We ran HSE06 on CoSeCl [C2/m] and found that its calculated direct gap Eg^dir is 2.43 eV.
When CsLi3Te2 [C2/m, No. 12] is calculated with r2SCAN, the K0 is 17 GPa.
We ran r2SCAN on SrAl2As2O7 [R32, No. 155] and found that its formation enthalpy is -2.53 eV per atom.
We ran r2SCAN on LaNi4As2 [P4_2/mnm, No. 136] and found that its G is 61 GPa and its modulus of elasticity in tension is 161 GPa.
When TaVC [P3m1] is calculated with r2SCAN, the average volume per atom is 12.4 Å^3/atom.
We ran HSE06 on IrSb2 [P2_1/c, No. 14] and found that its calculated Eg is 0.93 eV. Experiment gives it a band gap of 0.98 eV (polycrystal, from high-temperature transport measurements).
We ran PBEsol on β-Ga2O3 (temperature: 300) and found that its phonon contribution to the thermal conductivity along c at 300 K (Peierls–Boltzmann equation, GGA-PBEsol) is 15.15 W/m-K. As measured, it has a thermal conductivity of 21 W/(m K) (β).
We ran PBEsol on Ta2Te [P4/nmm, No. 129] and found that its logarithmic average phonon frequency ω_log with spin-orbit coupling is 12.1 meV, its London magnetic penetration depth of the defect-free crystal with spin-orbit coupling (SOC) is 101 nm, its ξ0 (clean limit, with SOC) is 86 nm, its relative width of the superconducting gap distribution on the Fermi surface (SOC included) is 31 % and its λ × mean-squared phonon energy with spin-orbit interaction is 127 meV².